DFT results

CHGNet 0.3.0 (machine-learned potential) run on post-perovskite MgGeO3 finished: cell volume per atom = 9.5 Å³ per atom; vs experiment: MgGeO3 (C2/c): volume 10.88 Å³/atom (293 K, diffraction)
TASK run on CsGeSe3 in P-1 (remark: doubtful) finished: electron effective mass = 1.10 m_e
HSE06 run on Rb2Ca2SbBi in P4mm finished: calculated E_g = 1.75 eV
mBEEF run on ZrTe in P-6m2, +0.8% (10-10) biaxial strain finished: electronic density of states near the Fermi level (within about 0.2 eV) = 0.143 states/eV per atom, E(ε) − E(0) = 1.403 meV atom⁻¹, mean in-plane stress (negative in compression) = 1.305 GPa
optB88-vdW run on InGa3P2Sb2 in P3m1, +3% (0001) biaxial strain finished: calculated E_g = 0.00 eV
PBEsol run on BaNb2O6 in C2/m finished: formation energy = -2.95 eV per atom
PBEsol run on SnPbGe3Si3 in Pm, -2% biaxial strain in the (001) plane (remark: without LO-TO splitting) finished: highest Γ-point phonon frequency = 398 cm-1
r2SCAN-L run on LuSc2InGaN5 in Imm2 finished: calculated E_g = 1.37 eV
r2SCAN run on BaCN2 in R-3m, +0.5% (0001) biaxial strain finished: E(ε) − E(0) = 0.117 meV atom⁻¹, mean in-plane stress (negative in compression) = 0.352 GPa
r2SCAN run on Al3Cu2 in I4/mmm, 4 GPa finished: cell volume per atom = 13.5 Å³ per atom
PBEsol run on Mg3Pt4Zn in I4/mmm finished: second-order elastic constant C33 = 176.9 GPa, second-order elastic constant C44 = 89.92 GPa, Poisson's ratio (Hill) = 0.307, v_L (polycrystal) = 4.343 km/s, transverse acoustic velocity v_T in polycrystalline form = 2.291 km/s, elastic-constant Debye temperature T_D = 309.6 K
LDA run on Ti2VAlC2 in P3m1 finished: calculated E_g = 0.00 eV